{"formula": "vanadium(III) oxychloride (VOCl)", "sg": "Pmmn", "xc": "PBE+D3(BJ)", "electronic density of states near the Fermi level (within about 0.2 eV) [states/eV per atom]": 0.752, "spin polarization near the Fermi level [%]": 100, "largest local magnetic moment (spin contribution) [μ_B]": 1.877, "experiment": "ordered moment = 1.3 μB (for V, roughly, at 2 K, by neutron diffraction, on a powder)"}
{"formula": "Sb6Se4Te5", "sg": "P1", "case": "neutral Sb antisite on the Te site (site 4 of 5), 30-atom supercell, elemental reference states", "xc": "PBE+D3(BJ)", "ΔEf [eV]": 0.53}
{"formula": "PbSrCl4", "sg": "R-3m", "xc": "PBE", "calculated band gap [eV]": 4.15}
{"formula": "Fe9MnTi2N3", "sg": "P-3m1", "xc": "RPBE", "remark": "doubtful: it includes the strain energy of another functional's geometry", "formation energy from the elements [eV atom⁻¹]": -0.05}
{"formula": "YScAl4N6", "sg": "Pm", "xc": "PBEsol", "formation energy from the elements [eV atom⁻¹]": -1.36}
{"formula": "SnCs2Br2I4", "sg": "I4/mmm", "case": "Te-on-Br substitution, on 1 of 8 sublattice sites", "xc": "PBE", "substitution energy [eV]": 2.20}
{"formula": "LiZr(100) surface", "sg": "P4/nmm", "case": "7.5 Å thick film", "xc": "PBEsol", "⟨dNN⟩ [Å]": 2.940, "slab thickness d between the centres of the outermost atoms [Å]": 7.772, "minimum nearest-neighbour distance [Å]": 2.838}
{"formula": "SnGeS4", "case": "freestanding sheet", "xc": "HSE06", "VBM depth below vacuum [eV]": 7.09}
{"formula": "Sn3GeS4Se4", "sg": "P-3m1", "xc": "r2SCAN+D3(BJ)", "calculated largest energy gap near the Fermi level [eV]": 0.419, "calculated E_LUMO − E_HOMO [eV]": 0.419}
{"formula": "GaAlS3", "sg": "R3c", "xc": "LDA", "θD^el [K]": 462.0}
{"formula": "GaAl6BAs8", "sg": "P3m1", "xc": "MACE-MPA-0 (machine-learned potential)", "bulk elastic modulus [GPa]": 79}
{"formula": "Al3GaO6", "sg": "R3", "xc": "PBEsol", "highest Gamma-point phonon wavenumber of the calculated cell [cm^-1]": 717.8}